First-principles data

Q: What does DFT-r2SCAN give for a sulfur atom occupying a chlorine lattice site in Na3OCl (space group No. 221) (sublattice concentration 1/8)?
A: The unit cell dimension a is 4.459 Å, the doped-site bond distance d_avg, averaged over the 12 nearest neighbours is 3.053 Å and the relative change in volume per atom is 0.144 %.

Q: What does DFT-PBEsol give for WSrO4 (space group No. 15)?
A: The unit cell dimension a is 7.645 Å, the b is 11.82 Å and the c-axis lattice parameter is 5.406 Å.

Task: estimate the DFT-PBE result for Y2GeSiO7 (space group No. 8).
Answer: unit cell dimension a 6.981 Å, b 9.151 Å, c-axis lattice parameter 4.894 Å, density 4.245 g/cm³, mean distance to the closest neighbouring atom 1.795 Å and angle between the a and c axes of the conventional cell 102.2 degrees

Q: What does DFT-r2SCAN give for Al2GaIn2Sb5 (space group No. 8)?
A: The unit cell dimension a is 14.81 Å, the b is 4.467 Å, the c-axis lattice parameter is 10.95 Å and the angle between the a and c axes of the conventional cell is 119.5 degrees.

Task: estimate the DFT-PBE result for TlInF6 (space group R-3) (remark: doubtful).
Answer: unit cell dimension a 5.590 Å

Q: What does DFT-PBEsol give for a tungsten atom occupying a tantalum lattice site in NbTaLi2O6 (space group No. 146) (sublattice concentration 1/4)?
A: The unit cell dimension a is 5.142 Å, the c-axis lattice parameter is 13.76 Å, the doped-site bond distance d_avg, averaged over the 6 nearest neighbours is 1.941 Å and the relative change in volume per atom is -0.100 %.

Task: estimate the DFT-PBE result for Ta2ZrSi6 (space group No. 21).
Answer: unit cell dimension a 4.884 Å, b 8.396 Å, c-axis lattice parameter 6.698 Å, density 7.516 g/cm³, mean distance to the closest neighbouring atom 2.606 Å and shortest interatomic distance d_min 2.571 Å

Task: estimate the DFT-r2SCAN result for GeSi9C4 (space group No. 8).
Answer: unit cell dimension a 15.03 Å, b 3.395 Å and c-axis lattice parameter 8.458 Å

Q: What does DFT-PBEsol give for an iron atom occupying a silicon lattice site (site 1 of 2) in LuSi2NbO8 (space group No. 119) (sublattice concentration 1/6)?
A: The unit cell dimension a is 6.594 Å, the c-axis lattice parameter is 5.989 Å, the doped-site bond distance d_avg, averaged over the 4 nearest neighbours is 1.722 Å and the relative change in volume per atom is 1.113 %.

Task: estimate the DFT-PBEsol result for ZnCoSiO4 (space group No. 74).
Answer: unit cell dimension a 5.615 Å, b 5.760 Å and c-axis lattice parameter 8.415 Å

Q: What does DFT-PBEsol give for an arsenic atom occupying a silicon lattice site (site 2 of 2) in Ge3Si (space group No. 156) (sublattice concentration 1/8)?
A: The unit cell dimension a is 3.979 Å, the c-axis lattice parameter is 13.03 Å, the doped-site bond distance d_avg, averaged over the 4 nearest neighbours is 2.510 Å and the relative change in volume per atom is 0.719 %.

Task: estimate the DFT-PBE result for an iodine atom occupying a tellurium lattice site in ZnTe (space group No. 119) (doped with 6.25% iodine and biaxially strained by -1.2% in the (001) plane).
Answer: unit cell dimension a 4.318 Å, c-axis lattice parameter 6.354 Å, doped-site bond distance d_avg, averaged over the 4 nearest neighbours 2.891 Å and relative change in volume per atom 1.541 %

Q: What does DFT-r2SCAN give for an aluminum atom occupying a silicon lattice site (next to 2 Ge and 2 Si) in SiGe (space group No. 119) (sublattice concentration 1/15)?
A: The unit cell dimension a is 3.942 Å, the c-axis lattice parameter is 16.63 Å, the doped-site bond distance d_avg, averaged over the 4 nearest neighbours is 2.450 Å and the relative change in volume per atom is 0.851 %.

Task: estimate the DFT-PBE result for ZnYAsO (space group No. 129).
Answer: unit cell dimension a 3.965 Å, c-axis lattice parameter 8.938 Å, density 5.795 g/cm³, mean distance to the closest neighbouring atom 2.415 Å and shortest interatomic distance d_min 2.258 Å
Experiment gives it a = 3.943, c = 8.843 Å (powder).

Task: estimate the DFT-r2SCAN result for an aluminum atom occupying an iron lattice site in FeZr2 (space group No. 140) (sublattice concentration 1/8).
Answer: unit cell dimension a 6.318 Å, c-axis lattice parameter 5.694 Å, doped-site bond distance d_avg, averaged over the 10 nearest neighbours 2.832 Å and relative change in volume per atom 2.071 %

Task: estimate the PBE+D3(BJ) result for a lead atom occupying an indium lattice site (site 1 of 3) in GaIn3Se2S2 (space group No. 156) (dopant: Pb, 16.7%).
Answer: unit cell dimension a 3.885 Å, c-axis lattice parameter 16.23 Å, doped-site bond distance d_avg, averaged over the 4 nearest neighbours 2.890 Å and relative change in volume per atom -0.487 %